Calculated properties

Task: estimate the PBE result for an As substitutional on Si (As<sub>Si</sub>) in orthorhombic platinum silicide (space group #62) (1 in 16).
Answer: cell parameter a 5.679 angstrom, b-axis lattice constant 3.653 angstrom, cell parameter along the c axis 5.997 angstrom, doped-site bond distance d<sub>avg</sub>, averaged over the 8 nearest neighbours 2.716 angstrom and relative variation of the volume per atom 1.122 %

Task: estimate the PBEsol result for NiPtGe<sub>2</sub> (space group #26).
Answer: cell parameter a 3.562 angstrom, b-axis lattice constant 5.971 angstrom, cell parameter along the c axis 5.506 angstrom, ρ<sub>calc</sub> 11.31 g/cm^3, mean NN distance 2.395 angstrom and minimum interatomic distance 2.377 angstrom

Task: estimate the r2SCAN result for a S substitutional on As (S<sub>As</sub>) (site 1 of 5) in In<sub>6</sub>As<sub>5</sub>Sb (space group #156) (1 in 15).
Answer: cell parameter a 4.390 angstrom, cell parameter along the c axis 21.36 angstrom, doped-site bond distance d<sub>avg</sub>, averaged over the 4 nearest neighbours 2.695 angstrom and relative variation of the volume per atom 0.301 %

Task: estimate the LDA result for a Se substitutional on P (Se<sub>P</sub>) in ZnCdPF (space group #187) (1 in 8).
Answer: cell parameter a 4.038 angstrom, cell parameter along the c axis 5.089 angstrom, doped-site bond distance d<sub>avg</sub>, averaged over the 5 nearest neighbours 2.531 angstrom and relative variation of the volume per atom 1.487 %

Task: estimate the r2SCAN result for Ba<sub>3</sub>P<sub>4</sub> (space group #9).
Answer: cell parameter a 6.216 angstrom, b-axis lattice constant 18.33 angstrom and cell parameter along the c axis 8.091 angstrom

Task: estimate the r2SCAN+D3(BJ) result for 1T-titanium disulfide.
Answer: cell parameter a 3.403 angstrom and cell parameter along the c axis 5.697 angstrom
In experiments on it, a = 3.408, c = 5.699 Å (hexagonal layered, powder).

Task: estimate the PBE result for lanthanum copper oxysulfide (space group #129).
Answer: cell parameter a 3.999 angstrom, cell parameter along the c axis 8.554 angstrom, ρ<sub>calc</sub> 6.082 g/cm^3, mean NN distance 2.395 angstrom and minimum interatomic distance 2.368 angstrom
Experimentally, LaCuOS (P4/nmm) has a = 3.996, c = 8.517 Å (diffraction) and a density of 6.14 g/cm³ (measured density).

Task: estimate the PBEsol result for Ag substituting for Ru (site 2 of 3) in Ru5Ir (space group P-6m2) (20% Ag).
Answer: cell parameter a 2.707 angstrom, cell parameter along the c axis 13.23 angstrom, doped-site bond distance d<sub>avg</sub>, averaged over the 12 nearest neighbours 2.784 angstrom and relative variation of the volume per atom 4.092 %